We ran PET-OMat-S (machine-learned potential) on a neutral Bi-on-Sr antisite (3-fold site) in Sr8PtBi5 (I-4) (28-atom cell, from the pure elements) and found that its formation energy E_f is 1.6 eV.
We ran BEEF-vdW on a neutral nitrogen interstitial defect in MgSi₃Sr₂Zn₄ (No. 115) (30-atom supercell, referenced to the pure elements) (remark: doubtful: it includes the strain energy of another functional's geometry) and found that its formation energy E_f is 0.2 eV.
We ran DFT (r2SCAN) on Ti6CSb2 (P-62m) and found that its average DOS within approximately ±0.4 eV of the Fermi level is 0.828 states/eV per atom.
We ran r2SCAN+D3(BJ) on IScTe (No. 59) and found that its harmonic average of the effective mass of holes over crystal directions is 0.354 m_0.
We ran HISS on a two-dimensional structure of CuSO₄ (copper(II) sulfate) (No. 11) (1-layer) (remark: not the ground state) and found that its conduction band minimum below the vacuum level is 5.3 eV.
When the Nb₈Ta₃(001) surface (No. 12) (thickness t = 18.6 Å) is calculated with DFT (PBEsol), the average DOS within approximately ±0.2 eV of the Fermi level is 1.343 states/eV per atom.
We ran DFT (r2SCAN) on a substitutional arsenic impurity at the phosphorus site (next to 6 Ru and 3 Ti) in PRuTi (No. 157) (sublattice concentration 1/9) and found that its a is 6.225 Å, its lattice parameter c is 3.704 Å, its average distance from the impurity site to the 9 nearest atoms is 2.538 Å and its relative variation of the volume per atom is 1.185 %.
When a substitutional phosphorus impurity at the oxygen site (next to 2 Ru) in Ba₃O₉Ru₂Zr (No. 194) (sublattice concentration 1/18) is calculated with MACE-MPA-0 (machine-learned potential), the ΔE_sub is 3.9 eV.
When a substitutional nickel impurity at the palladium site (next to 6 Sn and 3 Y) in PdSnY (No. 157) (sublattice concentration 1/9) is calculated with DFT (r2SCAN), the average DOS within approximately ±0.4 eV of the Fermi level is 0.373 states/eV per atom.
We ran optB88-vdW on the (100) surface of MoGeSi (P4/nmm) (13.6 Å film) and found that its theoretical bandgap energy is 0.0 eV.
We ran r2SCANh on Ge substituting for O (site 3 of 3) in CaV2O6 (C2/m) (1 in 18) (remark: doubtful: differences from other cells or methods may come from unequal k-meshes, smearings or other settings) and found that its maximum spin magnetic moment on a single atom is 1.033 μ_B.
When a substitutional gallium impurity at the aluminum site in Al₂La₃ (No. 127) (12.5% Ga substitution) is calculated with hybrid DFT (HSE06), the average DOS within approximately ±0.4 eV of the Fermi level is 0.881 states/eV per atom.
When the As₅GaIn₄(100) surface (No. 82) (thickness t = 14.2 Å) is calculated with MS0, the theoretical bandgap energy is 1.0 eV. Experiment gives In0.8Ga0.2As (alloy, zinc blende, F-43m) a band gap of 0.51 eV (film, 300 K, photoluminescence).
We ran DFT (r2SCAN) on the (110) surface of Pt8Pd (I4/mmm) (5.9 Å film) and found that its mean nearest-neighbour distance is 2.725 Å, its film thickness measured between the outermost atomic centers is 3.800 Å and its shortest interatomic distance d_min is 2.717 Å.
When the (11-20) surface of MgPb3S2Se2 (R3m) (6.2 Å film) is calculated with DFT (PBEsol), the ionization energy is 4.6 eV.
When the Co₃Zn(11-20) surface (No. 166) (thickness t = 7.5 Å) is calculated with HISS, the theoretical bandgap energy is 0.0 eV.